Simulation summary

PBEsol+DMFT gives W3MoSe8 (space group P-6m2) a max. long-lived d moment (PM state) of 0.046 μB and a largest instantaneous d-electron local moment of 1.755 μB.

r2SCAN meta-GGA predicts that NiAu2CuSn2 (space group #71) (P = 8 GPa) has a near-Fermi-level density of states (DOS, window half-width ≈ 0.2 eV) of 0.375 states/eV per atom.

r2SCAN meta-GGA predicts that CoTeO (space group #129) (remark: doubtful) has a volume per atom of 18.2 Å³ per atom.

N12 predicts that HfPdZn2 (space group P4/mmm) has a volume per atom of 16.1 Å³ per atom.

HSE06+BSE predicts that Lu2CN2O2 (space group #194) (remark: doubtful) has an Eb (lowest direct exciton) of 0.705 eV and an index of refraction n at a wavelength of 589 nm accounting for electron-hole attraction of 2.001.

r2SCAN meta-GGA predicts that SnGe4 (space group R3m) (-0.8% uniaxial strain along [0001]) has a near-Fermi-level density of states (DOS, window half-width ≈ 0.2 eV) of 0.029 states/eV per atom, an energy difference ΔE with respect to the unstrained lattice of 0.654 meV per atom and a uniaxial stress σ (positive in tension) of -1.041 GPa.

PET-OMat-S (machine-learned potential) predicts that AlIn3SbAs3 (space group Pm) has a bulk modulus of 47 GPa.

When unstrained CoPt (P4/mmm) is measured, the net moment is 1.2 μB/atom. r2SCAN meta-GGA predicts that L10 CoPt (+1.2% uniaxial strain parallel to [110]) has a net magnetization of 1.22 μB per atom.